Task: estimate the hybrid DFT (HSE06) result for the (01$\bar{1}$2) surface plane of BaZr$_4$(PO$_4$)$_6$ (#148) (top layer P, then O, from the bulk band edges).
Answer: electron affinity 1.75 eV

Task: estimate the hybrid DFT (HSE06) result for the (100) surface plane of SnS$_2$O$_6$F$_2$ (#14) (top layer O (out of SnO), then Sn (out of SnO) and O, from the bulk band edges).
Answer: electron affinity 1.79 eV

Q: What does r2SCAN+rVV10 give for the (110) surface of C13H9MnNO5 (Imma) (ending in 3 H (out of C2H3) over O, 2 C (out of 3 C), CONH, H, 3 C, C2H2 (out of C2H3) and C, from the bulk band edges)?
A: The electron affinity is 3.25 eV.

Task: estimate the DFT (r2SCAN) result for the (100) surface of La2Zn2SbAsO2 (P4mm) (ending in LaZnAsO over LaZnSbO, from the bulk band edges).
Answer: electron affinity 2.75 eV

Task: estimate the r2SCAN+U result for the (010) surface plane of SrVF$_5$ (#14) (top layer a half layer of F, then F, from the bulk band edges).
Answer: electron affinity 4.28 eV

Task: estimate the DFT (r2SCAN) result for the (101) surface plane of ordered Hf$_{0.875}$Zr$_{0.125}$O$_2$ (#119) (top layer 2 O, then 2 O and 4 Hf, from the bulk band edges).
Answer: electron affinity 2.49 eV

Q: What does r2SCAN+rVV10 give for the (010) surface plane of ordered W$_{0.5}$Mo$_{0.5}$S$_2$ (#35) (top layer 2 S, then WMo, from the bulk band edges)?
A: The electron affinity is 4.36 eV.

Q: What does hybrid DFT (HSE06) give for the (102) surface of AgHg2BSe4 (I-4) (ending in Se over AgHg2BSe2, from the bulk band edges)?
A: The electron affinity is 5.06 eV.

Q: What does hybrid DFT (HSE06) give for the (001) surface of Cd2SnSiP4 (I-4) (ending in half a plane of P over CdSi, from the bulk band edges)?
A: The electron affinity is 4.11 eV.

Task: estimate the hybrid DFT (HSE06) result for the (10$\bar{1}$0) surface plane of ordered MgTe$_{0.8}$Se$_{0.2}$ (#156) (top layer Mg$_5$Te$_3$Se$_2$, then Mg$_5$Te$_5$, from the bulk band edges).
Answer: electron affinity 3.42 eV

Q: What does hybrid DFT (HSE06) give for the (101) surface plane of chalcopyrite CdSnP$_2$ (#122) (top layer a half layer of P, then Cd, P and Sn, from the bulk band edges)?
A: The electron affinity is 3.85 eV.
In the lab, CdSnP2 (chalcopyrite, I-42d) shows an electron affinity of 4.41 eV.

Task: estimate the hybrid DFT (HSE06) result for the (110) surface plane of inverse spinel NiIn$_2$S$_4$ (#74) (top layer a half layer of In, then S, from the bulk band edges).
Answer: electron affinity 3.95 eV

Task: estimate the hybrid DFT (HSE06) result for the (102) surface of Na2BeGeO4 (P21/c) (ending in NaO over Na, from the bulk band edges).
Answer: electron affinity 1.09 eV

Task: estimate the DFT (r2SCAN) result for the (001) surface plane of monoclinic PrSc$_3$(BO$_3$)$_4$ (top layer O, then O and B, from the bulk band edges) (remark: 4f levels left out).
Answer: electron affinity 2.12 eV

Task: estimate the hybrid DFT (HSE06) result for the (021) surface plane of beta-RbMnCl$_3$·2H$_2$O (top layer Cl$_{0.5}$H (out of ClH), then a half layer of RbMnClH$_2$O$_2$, 0.5 Cl (out of ClH) and ClH, from the bulk band edges).
Answer: electron affinity 1.52 eV

Q: What does DFT (r2SCAN) give for the (010) surface plane of Nb$_2$Te$_3$O$_{11}$ (#18) (top layer O, then Te, from the bulk band edges)?
A: The electron affinity is 4.61 eV.

Q: What does DFT (r2SCAN) give for the (11$\bar{2}$0) surface plane of AlGeO$_3$ (#162) (top layer 2 O, then O, from the bulk band edges)?
A: The electron affinity is 4.44 eV.

Q: What does r2SCAN+rVV10 give for the (001) surface of CrO2F2 (P21/c) (ending in F over O, from the bulk band edges)?
A: The electron affinity is 6.44 eV.

Q: What does hybrid DFT (HSE06) give for the (111) surface plane of C$_8$H$_4$N$_4$O$_2$Pb (#20) (top layer H, then N, from the bulk band edges)?
A: The electron affinity is 2.66 eV.

Q: What does DFT (r2SCAN) give for the (001) surface of NaPr2IrO6 (P21/c) (ending in 2 O over NaIr, from the bulk band edges) (remark: 4f levels left out)?
A: The electron affinity is 4.69 eV.

Task: estimate the DFT (r2SCAN) result for the (10$\bar{1}$0) surface plane of BaZnO$_2$ (#152) (top layer O, then BaZn, from the bulk band edges).
Answer: electron affinity 1.64 eV

Task: estimate the hybrid DFT (HSE06) result for the (123) surface plane of Ba$_6$Mg$_7$F$_{26}$ (#71) (top layer F, then 2 F, F, 2 F, MgF$_5$, Mg and Ba$_3$Mg$_2$F$_2$, from the bulk band edges).
Answer: electron affinity 0.22 eV

Q: What does DFT (r2SCAN) give for the (02$\bar{2}$1) surface plane of Ba$_6$SrZr(BO$_3$)$_6$ (#148) (top layer B, then O, from the bulk band edges)?
A: The electron affinity is 0.44 eV.

Q: What does hybrid DFT (HSE06) give for the (100) surface of HgCd2S3 (Cmc21) (ending in HgS over CdS, from the bulk band edges)?
A: The electron affinity is 4.31 eV.

Q: What does DFT (r2SCAN) give for the (10-12) surface of LuCuS2 (P3m1) (ending in S over Lu, from the bulk band edges)?
A: The electron affinity is 3.31 eV.

Task: estimate the r2SCAN+rVV10 result for the (10$\bar{1}$) surface plane of Pb$_3$SI$_3$Br (#11) (top layer I (out of PbIBr), then PbBr (out of PbIBr) and Pb, from the bulk band edges).
Answer: electron affinity 3.99 eV

Q: What does hybrid DFT (HSE06) give for the (001) surface of orthorhombic GeS (Pnma) (ending in S over Ge, from the bulk band edges)?
A: The electron affinity is 4.10 eV.
In experiments on GeS (Pnma), the electron affinity is 4.11 eV (photoemission ionisation energy minus band gap).

Q: What does r2SCAN+rVV10 give for the (102) surface plane of MgMnGa$_4$Se$_8$ (#81) (top layer MnGa$_2$Se$_3$, then Se, from the bulk band edges)?
A: The electron affinity is 4.09 eV.

Task: estimate the r2SCAN+U result for the (001) surface plane of inverse spinel NiGa$_2$O$_4$ (#74) (top layer a half layer of Ga$_2$O$_4$, then Ga, from the bulk band edges).
Answer: electron affinity 6.20 eV

Task: estimate the DFT (r2SCAN) result for the (010) surface plane of BaSbF$_5$ (#57) (top layer 2 F, then Sb, from the bulk band edges).
Answer: electron affinity 1.95 eV

Task: estimate the DFT (r2SCAN) result for the (010) surface plane of Cu$_2$WO$_4$ (#2) (top layer a half layer of O, then a half layer of O and CuW, from the bulk band edges).
Answer: electron affinity 4.69 eV

Task: estimate the DFT (r2SCAN) result for the (120) surface of wurtzite-stannite Cu2CdGeS4 (Pmn21) (ending in Ge over CuS, from the bulk band edges).
Answer: electron affinity 4.40 eV